LiPdSn4 in I4/mcm, tetragonal was studied in r²SCAN, where its volume equals 22.0 Å³ per atom.

KTl(CO3)2 in R-3, rhombohedral was studied in r2SCAN+rVV10, where its net magnetic moment equals 0.00 μB per atom.

Within r2SCAN+U+rVV10, NiCrBr4 in Pc is found to have a calculated band gap of 0.60 eV.

Within r²SCAN, ScTaNi2Sn2 in P-4m2, tetragonal is found to have a density of 8.80 g/cm³, an energy above competing phases of 40 meV/atom, a cohesive energy of 5.14 eV/atom and a states at Fermi level of 0.16 per eV per atom.

Within GGA-PBE, Y6Cu3Si7Br2 in P3m1, trigonal is found to have a net magnetic moment of 0.00 μB per atom.

Within r2SCAN+rVV10, Ag4TeS in P2_1, monoclinic is found to have a volume of 20.8 Å³ per atom.

KLaOsO6 in P312, trigonal was studied in r²SCAN, where its net magnetic moment equals 0.00 μB per atom.

BaAgBi in P6_3/mmc, hexagonal was studied in r2SCAN+rVV10, where its volume equals 32.7 Å³ per atom. In experiments on it, the volume is 32.39 Å³/atom (diffraction).

Within r2SCAN+rVV10, Cs3RbO2 in P-3m1 is found to have a formation energy of -1.16 eV per atom.

Within r²SCAN, ScCo2In in Fm-3m, cubic is found to have a density of 7.48 g/cm³, an energy above competing phases of 58 meV/atom, a cohesive energy of 4.19 eV/atom and a states at Fermi level of 0.55 per eV per atom.

PbPtS3 in Pnma, orthorhombic was studied in HSE, where its calculated band gap equals 0.84 eV.

cubic antiperovskite Mg3AsN was studied in HSEsol, where its net magnetic moment equals 0.00 μB per atom.

PtPS in P2_1/c, monoclinic was studied in HSEsol, where its formation energy equals -0.67 eV per atom.

strontium chromite in P1, triclinic was studied in r2SCAN+U, where its volume equals 11.8 Å³ per atom.

Sr2ZrGeO6 in R32, rhombohedral was studied in HSE, where its calculated least direct gap equals 4.52 eV.

SrV2O4 in C2/m, monoclinic was studied in GGA-PBE, where its formation energy equals -2.41 eV per atom.

Nb2CBi in P-3m1, trigonal was studied in r²SCAN, where its net magnetic moment equals 0.00 μB per atom.

Within HSE, rhombohedral BaBiO3 in R-3 is found to have a calculated least direct gap of 1.82 eV.

Within HSE, Li2ThO3 in Cmmm, orthorhombic is found to have a calculated least direct gap of 5.03 eV.

CsMgCd in P-43m was studied in r²SCAN, where its density equals 3.11 g/cm³, its cohesive energy equals 0.93 eV/atom and its states at Fermi level equals 0.609 per eV per atom.

Within HSE, TiVF6 in Fm-3m, cubic is found to have a largest atomic moment of 2.21 μB, a magnetisation of 0.00 T and a lead of parallel spins over the best other order of -6 meV per magnetic atom.

Li2SrGeO4 in Pc was studied in HSE, where its calculated least direct gap equals 5.36 eV, its density equals 3.57 g/cm³ and its energy above competing phases equals 63 meV/atom.

Within r²SCAN, CsAgH2 in R-3c, rhombohedral is found to have an electronic permittivity by r2SCAN of 3.48.

BaMnRhP2 in P4/nmm, tetragonal was studied in r²SCAN, where its net magnetic moment equals 0.00 μB per atom.